When the (010) surface of InAl4As3Sb2 (Cm) (4.2 Å film) is calculated with HSE12, the conduction band minimum below the vacuum level is 3.40 eV.
We ran hybrid DFT (HSE06) on F substituting for O in CrSnO2 (R-3m) (1 in 14) (remark: doubtful) and found that its average DOS within approximately ±0.4 eV of the Fermi level is 0.122 states/eV per atom.
When SrPdSb (100) (I41md) (9.0 Å thick) is calculated with SevenNet-l3i5 (machine-learned potential), the surface formation energy is 0.57 J/m^2.
As measured, NpCl4 (I41/amd) has a volume of 25.38 Å³/atom (diffraction). When neptunium tetrachloride (I41/amd) is calculated with SevenNet-0 (machine-learned potential), the volume per atom is 26.7 Å^3/atom.
When a neutral Cu vacancy in Sc5Cu2 (C2/c) (28-site supercell, μ_Sc at the Sc-rich limit) is calculated with DFT-PBEsol, the E_f is 0.98 eV.
We ran hybrid DFT (HSE06) on the (100) surface of NaAgIn2Te4 (I-42m) (9.6 Å film) and found that its mean nearest-neighbour distance is 2.767 angstrom, its slab thickness between the outermost nuclei is 9.950 angstrom and its shortest interatomic contact is 2.617 angstrom.
When a neutral N vacancy (site 1 of 7) in Ga6AlN7 (Cm) (calculated in a cell of 28 atoms) is calculated with DFT (r2SCAN), the average outward breathing displacement of the defect's nearest neighbours is -0.061 angstrom and the maximum host-atom displacement is 0.086 angstrom.
When a neutral Ca vacancy (next to 2 Ba, 4 Ca and 6 Sr) in Ba2Sr3Ca4 (C2/m) (36-atom cell) is calculated with DFT-PBEsol, the average DOS within approximately ±0.4 eV of the Fermi level is 1.459 states/eV per atom.
When Ni7AgB4 (Imma) (intermediate pair configuration) is calculated with CHGNet 0.3.0 (machine-learned potential), the defect pairing energy (negative when pairing is favourable) is 0.064 eV.
When MnRh5In4 (110) (P4/mmm) (4.5 Å thick) is calculated with optB88-vdW (remark: doubtful: it includes the strain energy of another functional's geometry), the surface formation energy is 1.37 J/m^2.
When a neutral Bi-on-Ge antisite (next to 3 S) in Ge2Bi2STe4 (R3m) (36-atom cell, from the pure elements) is calculated with DFT (r2SCAN) (remark: doubtful: it includes the strain energy of another functional's geometry), the E_f is -0.22 eV.
When a Fe-for-Cr substitution (site 1 of 2) in Cr4BiSe8 (R-3m) (1-in-8 replacement) is calculated with PET-OMat-S (machine-learned potential), the substitution energy is 0.85 eV.
When a neutral Ru vacancy in ZrRuAl (Cmcm) (calculated in a cell of 36 atoms) is calculated with hybrid DFT (HSE06), the average DOS within approximately ±0.4 eV of the Fermi level is 0.449 states/eV per atom.
When Si substituting for Ga (site 3 of 6) in Ga6PAs5 (Pm) (1 in 12) is calculated with WC, the theoretical largest spacing between adjacent energy levels near the Fermi level is 0.327 eV and the theoretical energy gap between occupied and unoccupied states is 0.000 eV.
We ran PET-OMat-S (machine-learned potential) on neutral Pd on the Fe site (site 1 of 4) in Fe15Pd (Pm-3m) (32-site supercell, μ_Fe at the Fe-rich limit) and found that its E_f is 0.26 eV.
We ran DFT-PBEsol on ZrTaAlC (10-10) (P63mc) (5.5 Å thick) and found that its average DOS within approximately ±0.2 eV of the Fermi level is 0.683 states/eV per atom.